DFT results

Ru₂W₃Ta₂ in R-3m by optB88-vdW → computed VBM–CBM gap 0.00 eV
Zn₃K₆O in C2/m by DFT-HSE06 → computed VBM–CBM gap 0.00 eV
PdSeO3 in P21/m, -0.8% biaxial strain in the (001) plane by AK13 → computed VBM–CBM gap 1.38 eV; vs observed: PdSeO3 (P21/m): optical gap = 2.71 eV (nanostructure, 2 layers, UV-vis absorption)
Pd₂MgCaGe₂ in P-3m1 by HISS → computed VBM–CBM gap 0.00 eV
ordered Ag₂Te₀.₅Se₀.₅ in P4mm by HSE06+D3(BJ) → computed VBM–CBM gap 0.93 eV
potassium aurate(III) (KAuO₂) in Cmcm, +0.75% (001) biaxial strain by DFT-r2SCAN → computed VBM–CBM gap 1.89 eV
Bi₂S₂Te in C2/m, +1.5% uniaxial deformation along [100] by HSE06+D3(BJ) → computed VBM–CBM gap 1.56 eV
CuCs₅SbAs in R3m by DFT-HSE06 → computed VBM–CBM gap 1.38 eV
VWCu2 in Cmmm, on the lattice of VWIr2 by DFT-HSE06 → computed VBM–CBM gap 0.00 eV
K3AgO2 in Ibam by rMGGAC → computed VBM–CBM gap 2.31 eV
cubic niobium-three-tin, -2% uniaxial deformation along [111] by DFT-HSE06 → computed VBM–CBM gap 0.00 eV; vs observed: unstrained Nb3Sn (A15, Pm-3n): band gap = 0 eV (a metal, no gap)
cubic caesium silver bismuth bromide, at 6 GPa by BLYP → computed VBM–CBM gap 1.16 eV; vs observed: Cs2AgBiBr6 (Fm-3m) at ambient pressure: band gap = 1.79 eV (single crystal, 300 K, diffuse reflectance)
Al₂Ta₂Ti in P4/mbm by DFT-HSE06 → computed VBM–CBM gap 0.00 eV
SnAlCuSe₄ in I-4, -2% (001) biaxial strain by DD-RSH-CAM → computed VBM–CBM gap 2.04 eV; vs observed: unstrained SnAlCuSe4 (tetragonal): band gap = 1.9 eV
Al₇Ru₂ in P-31m by DFT-HSE06 → computed VBM–CBM gap 0.00 eV
ordered Ga₀.₅Al₀.₅BN₂ in R3m by LAK → computed VBM–CBM gap 3.71 eV
InAl₂Rh₃ in P4/mmm by HSE12s → computed VBM–CBM gap 0.00 eV
Ba₂SeH₂ in P-3m1 by mBEEF → computed VBM–CBM gap 2.76 eV
SbTe₅ in P2/m by r²SCAN+SOC → computed VBM–CBM gap 0.00 eV
Hg₂PdRb₂Cl₈ in C2/m, applied [010]–[001] shear of +0.75% by HSE12 → computed VBM–CBM gap 3.89 eV
TaW2Mo in C2/m by DFT-HSE06 → computed VBM–CBM gap 0.00 eV
ZnBaS₂ in R-3m by DFT-PBEsol → computed VBM–CBM gap 2.70 eV
NaN3 in R-3m, started as R3m by optPBE-vdW → computed VBM–CBM gap 3.96 eV
AlB₂N₃ in P3m1, at 5 GPa by DFT-HSE06 → computed VBM–CBM gap 4.39 eV